DFT results

With HSE12, we obtain for Se1 V1 (space group Pnma, No. 62) a computed electronic band gap of 0.00 eV.
With GW (G0W0 from r2SCAN), we obtain for C3 Ga4 (space group R-3m, No. 166) (ε_biax = +1.6% in the (0001) plane, all other strains zero) a computed electronic band gap of 1.01 eV.
With optB88-vdW, we obtain for Ge4 Pb1 Si3 (space group R3m, No. 160) ((0001) in-plane biaxial strain of -2.25%) a computed electronic band gap of 0.00 eV.
Calculations on Cs2H2STe (space group Pm) with DD-r2SCANH yield a computed electronic band gap of 5.11 eV.
Calculations on Br6 La1 Rb1 Sn1 (space group P312, No. 149) with sX-LDA yield a computed electronic band gap of 3.93 eV.
Calculations on ordered Hg0.25Mg0.75Se (space group P-43m, No. 215) with HSE06 yield a computed electronic band gap of 2.29 eV.
With DD-r2SCANH+SOC, we obtain for Sr2InNbO6 (space group Fm-3m) a computed electronic band gap of 6.20 eV.
With HISS, we obtain for Hf2 Pt1 S6 (space group P-3m1, No. 164) a computed electronic band gap of 1.83 eV.
With PBEsol+DMFT, we obtain for NbBSe (space group R-3m) (-0.75% uniaxial strain along [1-100]) a computed electronic band gap of 0.00 eV.
Calculations on 4H-SnS2 (sheared by +3.6% between the [0001] and [1-100] axes) with GW (G0W0 from r2SCAN) yield a computed electronic band gap of 2.50 eV. Experimentally, unstrained SnS2 (4-layer polytype, P63mc) has a band gap of 2.22 eV (optical absorption).
Calculations on Cu2 In1 Si1 Sr2 (space group P4mm, No. 99) with GGA-PBEsol yield a computed electronic band gap of 0.00 eV.
Calculations on YFe2Ge2 (space group I4/mmm) with r²SCAN (remark: doubtful: it relaxed to a cell whose proportions differ from the given one's by over 8%) yield a computed electronic band gap of 0.00 eV. When it is measured, the band gap is 0 eV (ThCr2Si2 type, a metal, no gap).
Calculations on Ge1 Sb1 Te3 (space group R3m, No. 160) (-1.6% [1-100] uniaxial strain) with HSE06 yield a computed electronic band gap of 0.00 eV.
Calculations on Ag1 Ni1 Sc1 Sn1 (space group F-43m, No. 216) with WC yield a computed electronic band gap of 0.00 eV.
Calculations on F4 Ir4 S3 Se1 (space group R3m, No. 160) with DD-r2SCANH+SOC yield a computed electronic band gap of 2.22 eV.
With vdW-DF-cx, we obtain for ScInAlN3 (space group P3m1) (-2.25% uniaxial strain along [1-100], other dimensions held) a computed electronic band gap of 1.55 eV.
With HSE06, we obtain for L21 MnCo2Sn (sheared by +1.12% between the [110] and [001] axes) a computed electronic band gap of 0.00 eV.
Calculations on Pd2 V3 (space group I4/mmm, No. 139) with r2SCAN+SOC yield a computed electronic band gap of 0.00 eV.
With HSE06, we obtain for Mo1 Ta2 (space group Fmmm, No. 69) a computed electronic band gap of 0.00 eV.
With r2SCAN0, we obtain for Ag2O3 (space group Fdd2) (-2% biaxial strain in the (100) plane) a computed electronic band gap of 2.86 eV.
With r2SCANh, we obtain for Cl6 Cs1 Ge1 K1 (space group F-43m, No. 216) a computed electronic band gap of 3.37 eV.
With HSEsol, we obtain for LaNiCu2 (space group R3m) a computed electronic band gap of 0.00 eV.
Calculations on Au2 S3 Si1 (space group Cmc21, No. 36) with r2SCAN+D3(BJ) yield a computed electronic band gap of 1.39 eV.
Calculations on stannite Cu2CdSiTe4 with LAK yield a computed electronic band gap of 0.91 eV.
Calculations on ZrSi4C5 (space group P3m1) (on the lattice of TiSi4C5) with optB88-vdW yield a computed electronic band gap of 1.05 eV.
With LDA, we obtain for Cs1 Ga1 Se2 (space group C2/c, No. 15) (under an applied pressure of 1.5 GPa) a computed electronic band gap of 2.24 eV.
With r²SCAN, we obtain for Gd2Ni2Si5Ge (space group Amm2) a computed electronic band gap of 0.00 eV.
Calculations on Bi2 Cs1 Rb1 Zn2 (space group P-3m1, No. 164) with LDA yield a computed electronic band gap of 0.00 eV.
With RS-DDH, we obtain for Li2 Mn1 Se4 Sn1 (space group I-4, No. 82) a computed electronic band gap of 2.69 eV. Experimentally, Li2 Mn1 Se4 Sn1 (orthorhombic) has a band gap of 2.03 eV.
Calculations on Ca1 O8 Sn1 Sr1 Ti2 (space group Cm, No. 8) with HSE06 yield a computed electronic band gap of 4.67 eV.
Calculations on Au1 Br3 Cl1 Rb2 (space group Amm2, No. 38) with HISS yield a computed electronic band gap of 0.00 eV.
Calculations on Ga1 S1 Se1 Tl1 (space group P63mc, No. 186) with TPSSh (remark: doubtful) yield a computed electronic band gap of 0.26 eV.